When unstrained CaPd2As2 (ThCr2Si2 type, collapsed tetragonal, I4/mmm) is measured, the band gap is 0 eV (a metal, no gap). LDA predicts that CaPd2As2 [I4/mmm] (+2% biaxial strain in the (001) plane) has a theoretical band gap of 0.00 eV.
When Ba2ZrTiO6 (alloy, Pm-3m) is measured, the band gap is 3.3 eV (diffuse reflectance). WC gives Ba2ZrTiO6 [Fm-3m] a theoretical band gap of 2.38 eV.
As measured, unstrained BP (adamantine, F-43m) has a band gap of 2.0 eV (300 K). PBE0 predicts that c-boron phosphide (biaxially strained by +2.4% in the (110) plane) has a theoretical band gap of 2.46 eV.
Experiment gives unstrained ZnSe0.5Te0.5 (alloy, F-43m) a band gap of 2.12 eV. HSE06@PBE gives Zn2TeSe [P-4m2] (biaxially strained by +0.5% in the (100) plane) a theoretical band gap of 1.64 eV.
When LiNbO3 (ferroelectric, congruent, R3c) is measured, the optical gap is 3.94 eV (UV-VIS absorption). HSE06@PBE predicts that LiNbO3 [C2/m] has a theoretical band gap of 5.63 eV.
In experiments on LaScO3 (Pnma), the band gap is 6.0 eV (onset of optical conductivity). HSE03 predicts that lanthanum scandate (LaScO3) [P3m1] has a theoretical band gap of 4.91 eV.
HSE06 predicts that GeSi7 [Cmm2] (pressure: 4.5 GPa) has a theoretical band gap of 0.75 eV.
RPBE predicts that Li2TaNbO6 [C2/m] has a theoretical band gap of 3.71 eV.
As measured, CsI (Pm-3m) has a band gap of 6.14 eV (at 9 K, by three-photon spectroscopy, on a single crystal). PBE0@PBE gives CsCl-type CsI [Pm-3m] (at 8 GPa) a theoretical band gap of 5.22 eV.
Measurements on PbSnO3 (Fd-3m) find a band gap of 2.8 eV (powder, UV-vis diffuse reflectance). PBE0 predicts that cubic perovskite lead metastannate has a theoretical band gap of 3.39 eV.
HSE06@PBE gives Mg3Zn3TeS2Se3 [P31m] a theoretical band gap of 2.55 eV.
Measurements on Mg0.25Zn0.75O (alloy, wurtzite, P63mc) find a band gap of 3.8 eV (film, 300 K, optical absorption). GW (G₀W₀@PBE) predicts that MgZn3O4 [I-42m] (biaxially strained by +1.5% in the (001) plane) has a theoretical band gap of 2.59 eV.
As measured, CaF2 (fluorite, Fm-3m) has a band gap of 12.11 eV (298 K). PBEsol gives calcium fluoride (CaF2) [Pnnm] a theoretical band gap of 6.84 eV.
PBEsol gives TaTi2VSi4 [Pmmm] (biaxially strained by -3.6% in the (001) plane) a theoretical band gap of 0.00 eV.
PBE gives Zr3Ta3Mo2Si4 [Amm2] (sheared by +1.2% between the [100] and [001] axes) a theoretical band gap of 0.00 eV.
PBEsol predicts that GeSi2O6 [C222] (biaxially strained by +1.6% in the (001) plane) has a theoretical band gap of 4.58 eV.
LDA predicts that TiNbRu2 [P4/mmm] has a theoretical band gap of 0.00 eV.
In experiments on unstrained OsP2 (Pnnm), the band gap is 1.13 eV (powder, 298 K, diffuse reflectance). GW (G₀W₀@PBE) predicts that marcasite-type osmium diphosphide [Pnnm] (under uniaxial strain of +0.8% in the [010] direction) has a theoretical band gap of 0.92 eV.
In experiments on GaAlO3 (alloy, R-3c), the band gap is 6.45 eV (film, XPS energy-loss onset). GW (G₀W₀@PBEsol) predicts that GaAlO3 [R3] (biaxially strained by +3% in the (0001) plane) has a theoretical band gap of 5.39 eV.
In the lab, Mo0.5W0.5Se2 (monolayer, P63/mmc) shows an optical gap of 1.65 eV (monolayer, 12 K, photoluminescence). GW (G₀W₀@PBE) predicts that WMoSe4 [P-6m2] (biaxially strained by +1.2% in the (0001) plane) (remark: doubtful) has a theoretical band gap of 0.81 eV.
GW (G₀W₀@PBEsol) gives ScGa2AlN4 [P-42m] a theoretical band gap of 3.69 eV.
Experimentally, InAs (phase not stated) has a band gap of 0.36 eV (300 K, thermal band gap). PBE0 gives indium arsenide (InAs) [Pa-3] (remark: doubtful: the k-mesh, or the interpolation on it, may be too coarse) a theoretical band gap of 0.68 eV.
WC gives HfZr2Ti3N6 [Cm] a theoretical band gap of 0.00 eV.
LDA gives vacancy-ordered double perovskite rubidium hexaiodopalladate (under uniaxial strain of -1.5% in the [111] direction) a theoretical band gap of 0.00 eV.
HSE06@PBE predicts that HCdOBr [P63mc] has a theoretical band gap of 2.67 eV.
r2SCAN predicts that KLaTi2O6 [Amm2] has a theoretical band gap of 2.51 eV.
LDA predicts that Ti2CO2 [I-4m2] (pressure: 8 GPa) has a theoretical band gap of 0.49 eV.
Experiment gives Ba2BiTaO6 (R-3) a band gap of 3.2 eV (film, 40 nm, optical absorption). HSE06 predicts that rhombohedral Ba2BiTaO6 ((0001) in-plane biaxial strain of +2%, no out-of-plane cell relaxation) has a theoretical band gap of 3.68 eV.
PBEsol gives NaAg4P2 [R-3m] a theoretical band gap of 0.00 eV.
PBE predicts that ScAl2BSb4 [P3m1] has a theoretical band gap of 0.00 eV.
HSEsol gives TaNb4P5 [P-6m2] (remark: doubtful: the step to a band edge, which was taken from another method's bands, may not hold here) a theoretical band gap of 0.00 eV.
Measurements on Ba0.5Sr0.5TiO3 (alloy, Pm-3m) find an optical gap of 3.96 eV (film). HSE06 predicts that BST50 (BaSrTi2O6) [P4/mmm] (pressure: 3 GPa) has a theoretical band gap of 3.15 eV.